First-principles data

Task: estimate the MACE-MPA-0 (machine-learned potential) result for Na2InScSeS3 in Pm.
Answer: softest optical mode frequency at q = 0 (negative if unstable) 69.49 1/cm

Q: What does EAM (force field) give for Au4Al3 in I4/mmm (+3.6% shear, axes [110] and [001]) (remark: doubtful: it relaxed to a cell whose proportions differ from the given one's by over 8%)?
A: The softest optical mode frequency at q = 0 (negative if unstable) is 40.45 1/cm.

Task: estimate the DFT-PBEsol result for ZrIr2 in Cmmm (lattice parameters set to TiIr2 values).
Answer: softest optical mode frequency at q = 0 (negative if unstable) 118.0 1/cm

Task: estimate the DFT-r2SCAN result for Ta9Sn2Pb in C2/m.
Answer: softest optical mode frequency at q = 0 (negative if unstable) 15.57 1/cm

Q: What does DFT-PBEsol give for NbPt in Pmma (+0.8% uniaxial strain along [001])?
A: The softest optical mode frequency at q = 0 (negative if unstable) is 92.77 1/cm.

Q: What does DFT-HSE06 give for Sr2Y2CuAgSe6 in Amm2?
A: The softest optical mode frequency at q = 0 (negative if unstable) is 43.56 1/cm.

Q: What does PET-MAD-S 1.6+D3(BJ) (machine-learned potential) give for BaTaBiO6 in P312?
A: The softest optical mode frequency at q = 0 (negative if unstable) is 77.16 1/cm.

Q: What does DFT-PBEsol give for LuInSe2 in R3m (+1% biaxial strain in (0001), no Poisson relaxation)?
A: The softest optical mode frequency at q = 0 (negative if unstable) is 43.55 1/cm.

Q: What does DFT-PBEsol give for V3Zn6Al2Ga in C2/m (at 8 GPa)?
A: The softest optical mode frequency at q = 0 (negative if unstable) is 130.8 1/cm.

Task: estimate the SevenNet-0 (machine-learned potential) result for Pt3Ni2Au in P4/mmm (at 5 GPa).
Answer: softest optical mode frequency at q = 0 (negative if unstable) 39.30 1/cm

Q: What does DFT-PBEsol give for SnVGe2 in Pmc21?
A: The softest optical mode frequency at q = 0 (negative if unstable) is -93.43 1/cm.

Q: What does PET-OMAD-S (machine-learned potential) give for W2Nb in Cmcm (biaxial ε∥ = -1.2%, (100) plane)?
A: The softest optical mode frequency at q = 0 (negative if unstable) is 122.4 1/cm.

Q: What does DFT (LDA) give for Mg2SO in Cmmm (+5.4% shear, axes [010] and [100])?
A: The softest optical mode frequency at q = 0 (negative if unstable) is 53.26 1/cm, the ε∞ (isotropic average) is 3.750 and the long-wavelength index of refraction (isotropic average) is 1.937.

Q: What does DFT-HSE06 give for Ca4Ni in Pm-3m?
A: The softest optical mode frequency at q = 0 (negative if unstable) is 72.83 1/cm.

Q: What does DFT-r2SCAN give for Rb2HgSe in Fm-3m?
A: The softest optical mode frequency at q = 0 (negative if unstable) is 43.99 1/cm.

Q: What does DFT-r2SCAN give for η-AuSn4 in Ccce (+0.8% uniaxial deformation along [001])?
A: The softest optical mode frequency at q = 0 (negative if unstable) is 31.37 1/cm.

Task: estimate the r2SCAN+D3(BJ) result for 2H-tungsten(IV) selenide (1.5 GPa).
Answer: softest optical mode frequency at q = 0 (negative if unstable) 27.00 1/cm, average κL at 300 K 41.65 W m⁻¹ K⁻¹, lattice thermal conductivity κ⊥ (normal to c) at 300 K 59.82 W m⁻¹ K⁻¹, c-axis component of the lattice thermal conductivity tensor at 300 K 5.320 W m⁻¹ K⁻¹ and orientation-averaged phonon thermal conductivity at 300 K for isotopically pure material 45.19 W m⁻¹ K⁻¹
Measurements on WSe2 (P63/mmc) at ambient pressure find a thermal conductivity of 2.2 W/(m K) (along c, 295 K, time-domain thermoreflectance), a thermal conductivity of 40 W/(m K) (in the basal plane, 295 K, time-domain thermoreflectance) and a thermal conductivity of 2.45 W/(m K) (along c, 295 K, time-domain thermoreflectance).

Task: estimate the r2SCAN+rVV10 result for BP (boron monophosphide) in P-6m2 (-1% uniaxial deformation along [1-100]).
Answer: softest optical mode frequency at q = 0 (negative if unstable) 40.05 1/cm

Task: estimate the DFT-r2SCAN result for V3Te4 in P63/m.
Answer: softest optical mode frequency at q = 0 (negative if unstable) 48.28 1/cm

Task: estimate the r2SCAN+D3(BJ)-ATM result for LiTaO3 (lithium metatantalate) in C2/m.
Answer: softest optical mode frequency at q = 0 (negative if unstable) 40.14 1/cm, ε∞ (isotropic average) 3.864 and long-wavelength index of refraction (isotropic average) 1.966
Experiment gives LiTaO3 (R3c) an electronic permittivity of 4.53 (single crystal, along c, 300 K, infrared reflectivity fit). Experiment gives LiTaO3 (trigonal, R3c) a refractive index of 2.176 (at 633 nm).

Q: What does DFT-PBEsol give for LiAlC2O6 in R-3?
A: The softest optical mode frequency at q = 0 (negative if unstable) is 229.8 1/cm, the ε∞ (isotropic average) is 2.905, the average κL at 300 K is 9.566 W m⁻¹ K⁻¹, the lattice thermal conductivity κ⊥ (normal to c) at 300 K is 12.39 W m⁻¹ K⁻¹, the c-axis component of the lattice thermal conductivity tensor at 300 K is 3.914 W m⁻¹ K⁻¹ and the orientation-averaged phonon thermal conductivity at 300 K for isotopically pure material is 9.612 W m⁻¹ K⁻¹.

Q: What does DFT-PBEsol give for TaVNbRu in P4mm?
A: The softest optical mode frequency at q = 0 (negative if unstable) is 136.0 1/cm.

Q: What does PET-OMat-S (machine-learned potential) give for La3ZnN in P4/mmm?
A: The softest optical mode frequency at q = 0 (negative if unstable) is 71.42 1/cm.

Q: What does DFT-r2SCAN give for Pd5Sn7 in I4mm (-4.5% uniaxial strain along [100])?
A: The softest optical mode frequency at q = 0 (negative if unstable) is 53.25 1/cm.

Q: What does DFT-PBEsol give for ZnO (zinc monoxide) (biaxial ε∥ = -1%, (10-10) plane)?
A: The softest optical mode frequency at q = 0 (negative if unstable) is 86.51 1/cm.

Q: What does DFT-PBEsol give for In3GaAs3Bi in R3m (remark: metallic, and in good metals electrons carry most of the heat; the lattice part leaves out scattering by electrons, so may be too high)?
A: The softest optical mode frequency at q = 0 (negative if unstable) is 27.68 1/cm, the average κL at 300 K is 8.930 W m⁻¹ K⁻¹, the c-axis component of the lattice thermal conductivity tensor at 300 K is 6.801 W m⁻¹ K⁻¹ and the orientation-averaged phonon thermal conductivity at 300 K for isotopically pure material is 8.948 W m⁻¹ K⁻¹.

Q: What does rev-vdW-DF2 give for GeC (germanium carbide) in P42/mnm?
A: The softest optical mode frequency at q = 0 (negative if unstable) is 69.55 1/cm.

Q: What does PBEsol0 give for Na4AgCl5 in R-3m?
A: The softest optical mode frequency at q = 0 (negative if unstable) is 46.72 1/cm.

Q: What does DFT-r2SCAN give for HfSn2O6 in P-31m (+2.4% strain along [0001], no Poisson relaxation)?
A: The softest optical mode frequency at q = 0 (negative if unstable) is 108.3 1/cm, the ε∞ (isotropic average) is 4.235 and the long-wavelength index of refraction (isotropic average) is 2.058.

Q: What does DFT-PBEsol give for NaLi2Sb in Fm-3m (remark: doubtful)?
A: The softest optical mode frequency at q = 0 (negative if unstable) is 143.3 1/cm.

Q: What does PET-OMat-S (machine-learned potential) give for Cu6S2Se in I4/mmm?
A: The softest optical mode frequency at q = 0 (negative if unstable) is -34.52 1/cm.

Task: estimate the MACE-MPA-0 (machine-learned potential) result for Pd3Se2 in R32 (5 GPa).
Answer: softest optical mode frequency at q = 0 (negative if unstable) 93.50 1/cm